| compound | space group | case | functional | remark | theoretical bandgap [eV] | measured |
|---|---|---|---|---|---|---|
| 4H-SiC | - | (0001) plane strained biaxially by +1.5%, remaining dimensions unchanged | WC | - | 2.1 | unstrained SiC (4H, P63mc): band gap = 3.23 eV (approximate) |
| Ga₃Al₃P₅As | Pmm2 | - | HSE06@PBE | - | 2.1 | - |
| ordered Ga₁.₅Al₀.₅O₃ | Cm | +2% [001] uniaxial strain | HSE06@PBE | - | 4.4 | Ga1.5Al0.5O3 (alloy, monoclinic beta, C2/m): band gap = 5.15 eV (film, XPS energy loss onset) |
| TaV₂CN₂ | Amm2 | -0.8% equibiaxial strain in (001) | r2SCAN | - | 0.0 | - |
| BaSrMn2O6 | P-6m2 | +2.4% uniaxial strain along [1-100] | PBE0 | not the ground state | 3.5 | - |
| ordered ZnS₀.₅Se₀.₅ | P3m1 | - | r2SCAN | - | 2.1 | - |
| BaAl2B2O7 | R32 | +1.5% biaxial strain in the (0001) plane | revPBE+D3 | - | 5.0 | unstrained BaAl2B2O7 (R32): optical gap = 6.19 eV |
| β-quartz SiO₂ | - | - | PBE0@PBE | - | 8.2 | SiO2 (quartz, P3121): band gap = 9.0 eV (approximate) |
| NaNO2 | Imm2 | +1% uniaxial strain along [010] | HSE06@PBE | - | 4.4 | unstrained NaNO2 (Imm2): optical gap = 3.14 eV (293 K) |
| NaYbSe₂ | R3̄m | - | PBEsol | - | 0.0 | band gap = 1.9 eV (optical absorption) |
| rhombohedral KNbO₃ | R3m | +0.8% equibiaxial strain in (0001) | GW (G0W0@PBE) | - | 4.0 | - |
| hexagonal ZnS | - | (0001) plane strained biaxially by +2.4%, remaining dimensions unchanged | HSE06@PBE | - | 3.0 | unstrained ZnS (2H, P63mc): band gap = 3.91 eV (2 K, gap at Gamma) |